With GGA-PBE, we obtain for Ge2SSe in #11 a hole conductivity effective mass (directional harmonic mean) of 0.467 mₑ. With r²SCAN, we obtain for WC-type NbN (biaxial ε_∥ = -1.5%, (0001) plane) a mean atomic volume of 10.6 A^3/atom. In experiments on unstrained NbN (P-6m2), the volume is 10.44 Å³/atom (diffraction). With AM05, we obtain for tetragonal PbTiO3 (uniaxially strained by +1.6% along [110]) (remark: doubtful: it relaxed to a cell whose proportions differ from the given one's by over 8%) an energy difference ΔE with respect to the unstrained lattice of 1.545 meV/atom and an applied uniaxial stress (σ > 0 for tension) of 2.237 GPa. Calculations on GaAl2BN4 in #6 with GGA-PBEsol yield a mean atomic volume of 9.5 A^3/atom. With rSCAN, we obtain for Pb5Zr3Hf2O15 in R3m (remark: doubtful: it includes the strain energy of another functional's geometry) a formation enthalpy of -2.83 eV per atom. With GGA-PBEsol, we obtain for InAlPAs in #25 ((001) biaxial strain, ε_∥ = +2.4%, ε_⊥ = 0) a calculated E_gap of 0.54 eV. With GGA-PBEsol, we obtain for TaZr2NbO8 in #115 (at p = 7.5 GPa) a volume change of -3.407 %. Calculations on TiGeSi in F222 (+1.5% uniaxial strain along [100]) with GGA-PBEsol yield a density of electronic states g(E) within roughly 0.2 eV on either side of the Fermi level of 0.356 states/eV per atom, an energy difference ΔE with respect to the unstrained lattice of 2.134 meV/atom and an applied uniaxial stress (σ > 0 for tension) of 3.689 GPa.